Compound; Space group; System; Method; Remark; Result; experiment
tetragonal Pd2 Zr1; I4/mmm, no. 139; -; N12; -; "density of electronic states g(E) within roughly 0.2 eV on either side of the Fermi level 0.622 states/eV per atom; ⟨v_F⟩ 3.728 10⁵ m/s"; -
orthorhombic Ba3 Ca1; Pmm2, no. 25; -; PBEsol; -; E_form 0.02 eV atom⁻¹; -
triclinic O11 Sc2 Si3 Sn1; P1, no. 1; -; SevenNet-l3i5+D3(BJ) (machine-learned potential); -; atomic volume 14.7 Å³ per atom; -
Mg4ZnSe5; R3m; -; PBEsol; -; "elastic constant C33 85.10 GPa; elastic constant C44 13.60 GPa; Hill-averaged Poisson ratio 0.351; longitudinal acoustic velocity (polycrystalline average) 4.449 km/s; transverse acoustic velocity v_T in polycrystalline form 2.131 km/s; Debye temperature (elastic) 242.8 K"; -
BaLaPd2Sb2; P-3m1; -; HSE06; -; "density of electronic states g(E) within roughly 0.2 eV on either side of the Fermi level 0.256 states/eV per atom; Voigt–Reuss–Hill shear modulus 27.68 GPa; modulus of elasticity (Hill average) 72.98 GPa; elastic constant C11 125.0 GPa; elastic constant C12 79.26 GPa; elastic constant C13 33.19 GPa"; -
Ta2W2Ir; I4/mmm; -; HISS; -; density of electronic states g(E) within roughly 0.2 eV on either side of the Fermi level 0.542 states/eV per atom; -
NiSi2; Fm-3m; +2% biaxial strain in the (001) plane, other dimensions held; MACE-MPA-0 (machine-learned potential); -; frequency of the lowest Γ-point optical mode (negative values denote imaginary frequencies) 238.8 cm⁻¹; -
w-boron nitride; -; -4.5% uniaxial deformation along [11-20], cell otherwise fixed; GW (G0W0 from PBEsol); -; calculated band gap E_g 6.29 eV; unstrained BN (hexagonal (α-BN), P63/mmc): band gap 6.0 eV (approximate)
Pd3Se2; R32; at 10 GPa; r²SCAN; -; atomic volume 17.4 Å³ per atom; -
trigonal Ba1 Ge1 Ir1 O6; P312, no. 149; -; r²SCAN; not the ground state; E_form -1.70 eV atom⁻¹; -
cubic Fe2 Ga1 Mn1; Fm-3m, no. 225; at the lattice parameters of MnFe2Si; HLE17; -; "density of electronic states g(E) within roughly 0.2 eV on either side of the Fermi level 1.036 states/eV per atom; ⟨v_F⟩ 2.467 10⁵ m/s; near-E_F spin polarization -65.00 %; maximum atom-resolved spin moment 2.921 Bohr magnetons"; -
Sr4BeCdP2As2; Pm; -; r²SCAN; -; "theoretical density 4.047 g/cm^3; mean distance to the closest neighbouring atom 2.588 angstrom; lattice constant a 7.546 angstrom; lattice constant b 4.218 angstrom; lattice parameter c 9.186 angstrom; lattice parameter β (conventional cell) 106.4 deg"; -
Cu2Sb-type MnAlGe; P4/nmm; at 15 GPa; HSE06; "doubtful; without LO-TO splitting"; highest optical phonon frequency at Γ 389 cm⁻¹; -
orthorhombic Al1 As1 Ga1 N1; P222_1, no. 17; (010) in-plane biaxial strain of -2%; PBEsol; -; electron-phonon resistivity at 300 K 50.0 μΩ-cm; -
tetragonal Cu2 Ga1 Ti1; P4/mmm, no. 123; -; r²SCAN; -; "ρ_0λ within the basal plane 11.14 10⁻¹⁶ Ω m²; ρλ along the c-axis 5.040 10⁻¹⁶ Ω m²"; -
hexagonal Ir1 Pd1 V1; P6_3/mmc, no. 194; at the lattice parameters of VIrCo; HSE06; without LO-TO splitting; highest optical phonon frequency at Γ 366 cm⁻¹; -
rhombohedral H6 Lu1 Rh1; R-3m, no. 166; -; PBEsol+U+SOC; -; CBM effective mass 0.49 m0; -
tetragonal aluminum niobate; I4_1md, no. 109; -; r²SCAN; -; "hole conductivity effective mass (directional harmonic mean) 1.727 m0; Voigt–Reuss–Hill shear modulus 120.3 GPa; modulus of elasticity (Hill average) 307.3 GPa; total energy with respect to the C2/m structure 58.70 meV per atom; Hill-averaged Poisson ratio 0.277"; -
rhombohedral Al8 Ti3 Y1; R3m, no. 160; -; SOGGA; -; atomic volume 16.7 Å³ per atom; -
tetragonal As1 Mn1 V1; P4/nmm, no. 129; -; PBEsol; -; total magnetic moment per atom 0.00 Bohr magnetons per atom; -
cubic Cu2 In1 Ta1; Fm-3m, no. 225; (110) in-plane biaxial strain of +1%; PBEsol; without LO-TO splitting; highest optical phonon frequency at Γ 186 cm⁻¹; -
rhombohedral B1 H1 N2 Sr2; R-3m, no. 166; -; PBEsol; without LO-TO splitting; highest optical phonon frequency at Γ 1747 cm⁻¹; -
rhombohedral Ca1 Hg1 I2; R-3m, no. 166; -; PBEsol; -; atomic volume 40.0 Å³ per atom; -
wurtzite gallium phosphide; -; -; PBEsol on HSE06 bands + spin-orbit coupling; -; "one-third of the trace of the electron mobility tensor at 300 K 188.7 cm² V⁻¹ s⁻¹; mobility of electrons within the basal plane at T = 300 K 204.8 cm² V⁻¹ s⁻¹; electron mobility along the c axis at 300 K 156.4 cm² V⁻¹ s⁻¹; mean μ_e in the strained plane at 300 K 180.6 cm² V⁻¹ s⁻¹; electron mobility perpendicular to the strained plane at 300 K 204.8 cm² V⁻¹ s⁻¹; directionally averaged hole mobility at 300 K 234.3 cm² V⁻¹ s⁻¹"; "GaP (F-43m): electron mobility 0.019 m²/(V s) (293 K), hole mobility 150 cm²/(V s) (300 K, handbook's upper value for pure samples); GaP (zincblende, F-43m): electron mobility 200 cm²/(V s) (300 K, donor density about 1e15 cm-3)"
orthorhombic silicon monotelluride; Cmc2_1, no. 36; -; HSE06+D3(BJ); -; atomic volume 26.4 Å³ per atom; -
rhombohedral GST124; R3m, no. 160; strained +1.5% in shear between [1-100] and [0001]; rVV10; without LO-TO splitting; highest optical phonon frequency at Γ 171 cm⁻¹; GeSb2Te4 (alloy, R-3m): highest zone-centre phonon 172.5 cm⁻¹ (film, Raman scattering at 633 nm)
hexagonal Ga1 Ir1; P6_3/mmc, no. 194; -; LDA; -; atomic volume 15.4 Å³ per atom; Ga1 Ir1 (Pm-3m): volume 13.55 Å³/atom (diffraction)
trigonal Bi1 Cl6 Ga1; P312, no. 149; -; mTASK; -; CBM effective mass 1.95 m0; -
rhombohedral Bi4 Ga4 Hg1 Te1; R3m, no. 160; at the lattice parameters of HgGa4Sb4Te; PET-OMat-S (machine-learned potential); without LO-TO splitting; highest optical phonon frequency at Γ 208 cm⁻¹; -
In5N2PSbAs; Cm; -; HSE06; -; density of electronic states g(E) within roughly 0.2 eV on either side of the Fermi level 0.048 states/eV per atom; -
cubic F6 Fe1 Nb1; Fm-3m, no. 225; -; PET-OMat-S (machine-learned potential); -; "Voigt–Reuss–Hill shear modulus 22.84 GPa; modulus of elasticity (Hill average) 61.98 GPa; elastic constant C11 156.5 GPa; elastic constant C12 30.07 GPa; elastic constant C44 9.65 GPa; Hill-averaged Poisson ratio 0.357"; -
Rb2MnCl4Br2; I4/mmm; -; PBEsol+DMFT; -; "largest long-lived d-shell local moment in the paramagnetic state 3.303 Bohr magnetons; maximum equal-time d-shell moment 3.510 Bohr magnetons"; -